How well do first-principles methods describe C5H6BrNO4S (P21/c)?

### Volume
| source | value | notes |
|---|---|---|
| experiment | 11.81 Å³/atom | 185 K, diffraction |
| r2SCAN+rVV10 | 11.17 Å³/atom | calculated |